tetragonal AgF2 (No. 119) by r2SCAN => calculated band gap 0.3 eV; vs lab value: AgF2 (alpha-AgF2, Pbca): band gap 2.2 eV (ceramic, spectroscopic ellipsometry)
orthorhombic Cs2I3Li (No. 63) by HSE06 => calculated band gap 4.9 eV
rhombohedral AgCl3Mn (No. 155) by HSE06 => calculated band gap 4.0 eV
hexagonal Mo3Rb2Te6W3 (No. 174) by HSE06 => calculated band gap 0.4 eV